According to r²SCAN, oP10-chromium tetraboride has a bulk elastic modulus of 286 GPa. In the lab, CrB4 (Pnnm) shows a bulk modulus of 232 GPa.
According to HSE06, Ca<sub>2</sub>In<sub>4</sub>S<sub>5</sub>O<sub>3</sub> (Cm, #8) (remark: doubtful: it includes the strain energy of another functional's geometry) has a formation energy from the elements of -1.38 eV atom⁻¹.
At the RS-DDH level, AlNbO4 (P21/c) shows a calculated smallest direct gap of 3.650 eV.
According to r2SCAN+rVV10, SnWS<sub>4</sub> (P2/m, #10) has a mass per unit volume of 5.627 g/cm³, a nearest-neighbor distance averaged over all atoms of 2.435 Å, a lattice parameter a of 5.655 Å, a cell parameter along the b axis of 3.457 Å, a lattice parameter c of 6.508 Å and an angle between the a and c axes of the conventional cell of 92.32 deg.
At the SevenNet-l3i5 (machine-learned potential) level, Cs<sub>3</sub>TeO<sub>3</sub>F<sub>3</sub> (R3, #146) shows a lowest zone-center optical phonon frequency (negative if imaginary) of 26.96 cm⁻¹.
According to r²SCAN, Hf<sub>2</sub>In<sub>2</sub>N (R-3m, #166) has an electronic density of states near the Fermi level (within about 0.2 eV) of 0.359 states/eV per atom, a directionally averaged bare plasma frequency of 4.577 eV, a bare in-plane plasma frequency ω<sub>p</sub>,ab of 4.903 eV, an ω<sub>p</sub> ∥ c of 3.842 eV, a (ρλ)_avg over directions of 16.33 10⁻¹⁶ Ω m² and an ab-plane ρ × λ of 15.33 10⁻¹⁶ Ω m².
At the PBEsol level, CoPt4Ni (P4/mmm) shows a lowest zone-center optical phonon frequency (negative if imaginary) of 67.47 cm⁻¹.
At the r²SCAN level, Cs<sub>2</sub>MnCl<sub>4</sub>Br<sub>2</sub> (I4/mmm, #139) shows a largest local magnetic moment (spin contribution) of 3.076 μ_B.
According to r²SCAN, BiSbS<sub>3</sub> (P2<sub>1</sub>/m, #11) has a V/N of 26.5 Å³ per atom.
According to PBEsol, Ta<sub>2</sub>ZrN<sub>3</sub> (P-62c, #190) has a lowest zone-center optical phonon frequency (negative if imaginary) of 143.3 cm⁻¹, a phonon-induced electrical resistivity parallel to the basal plane at 300 K of 28.12 uOhm cm, a phonon-limited resistivity along the c axis at 300 K of 17.23 uOhm cm, an electron-phonon interaction constant lambda of 0.293 and an electron mean free path λ (300 K) of 9.787 nm.
At the r2SCAN+D3(BJ) level, CrIrS (Cmcm, #63) shows an electronic density of states near the Fermi level (within about 0.2 eV) of 0.517 states/eV per atom.
According to r2SCAN-L, Cd<sub>3</sub>MgSe<sub>3</sub>Te (P3m1, #156) has a CBM effective mass of 0.12 mₑ.